orthorhombic As2 Co1 V1 (space group Pmn21) was studied in GGA-PBEsol, where its formation energy from the elements equals -0.39 eV/atom.
KZn4AsO3 (space group P-6m2) was studied in MACE-MPA-0 (machine-learned potential), where its formation energy from the elements equals -1.06 eV/atom.
Within MACE-MPA-0 (machine-learned potential), monoclinic Mo2 N3 Zr1 (space group C2/m) is found to have a formation energy from the elements of -0.70 eV/atom.
hexagonal ordered W0.75Mo0.25Se2 (space group P-6m2) was studied in rVV10, where its formation energy from the elements equals -0.49 eV/atom.
Within WC, tetragonal Nb1 O4 Sc1 (space group P-4m2) (remark: doubtful: it includes the strain energy of another functional's geometry) is found to have a formation energy from the elements of -3.04 eV/atom.
tetragonal Ca1 Se6 Sn1 Zr2 (space group P4/mmm) was studied in GGA-PBE, where its formation energy from the elements equals -0.91 eV/atom.
Experimentally, ZrSiO4 (I41/amd) has a formation enthalpy of -2034 kJ/mol. Within GGA-PBE, ZrSiO4 (space group Pmma) is found to have a formation energy from the elements of -2.99 eV/atom.
trigonal Al7 Rh3 Ti1 W1 (space group P312) was studied in GGA-PBE, where its formation energy from the elements equals -0.41 eV/atom.
Within r2SCAN meta-GGA, trigonal Al5 Ga1 N6 (space group P31m) (remark: doubtful: it includes the strain energy of another functional's geometry) is found to have a formation energy from the elements of -1.52 eV/atom.
Li4CuMnO4 (space group P2/m) was studied in r²SCAN+rVV10 (remark: doubtful: it includes the strain energy of another functional's geometry), where its formation energy from the elements equals -1.75 eV/atom.
cubic Pt1 Si1 V1 (space group F-43m) was studied in DFT-LDA, where its formation energy from the elements equals -0.43 eV/atom.
Within GGA-PBE, rhombohedral Al1 Bi1 La1 O6 Sc1 (space group R3) (remark: doubtful: it includes the strain energy of another functional's geometry) is found to have a formation energy from the elements of -2.69 eV/atom.
Within GGA-PBE, Tl2Pb2CuO6 (space group I4/mmm) is found to have a formation energy from the elements of -0.71 eV/atom.
Within GGA-PBEsol, monoclinic C1 Li4 S6 Si1 (space group C2) is found to have a formation energy from the elements of -0.71 eV/atom.
Within TPSS, tetragonal Au1 Cu1 Ga2 Se4 (space group I-4) (remark: doubtful: it includes the strain energy of another functional's geometry) is found to have a formation energy from the elements of -0.35 eV/atom.
Sn3TeSe3S2 (space group R3) was studied in GGA-PBEsol, where its formation energy from the elements equals -0.32 eV/atom.
Rb4Cd2CS2 (space group P4/mmm) was studied in PET-MAD-S 1.6 (machine-learned potential), where its formation energy from the elements equals -0.03 eV/atom.
Within GGA-PBE, hexagonal Ni2In (space group P63/mmc) is found to have a formation energy from the elements of -0.01 eV/atom.
Within rev-vdW-DF2, orthorhombic B2 P3 Sc1 (space group Cmcm) is found to have a formation energy from the elements of -0.26 eV/atom.
Within GGA-PBE, hexagonal S2 Se2 Ta1 W1 (space group P-6m2) (remark: doubtful: it includes the strain energy of another functional's geometry) is found to have a formation energy from the elements of -0.79 eV/atom.
Au8S (space group Immm) (started as Immm) was studied in PET-OMAD-S (machine-learned potential), where its formation energy from the elements equals 0.25 eV/atom.
Within r2SCAN meta-GGA, tetragonal ordered CdSe0.2Te0.8 (space group I4/mmm) is found to have a formation energy from the elements of -0.43 eV/atom.
Within GGA-PBE, tetragonal Cu1 La1 Mo2 O6 (space group P4/mmm) is found to have a formation energy from the elements of -1.84 eV/atom.
Within GGA-PBE, orthorhombic Mn2 Nd3 Sn7 (space group Cmmm) is found to have a formation energy from the elements of -0.39 eV/atom.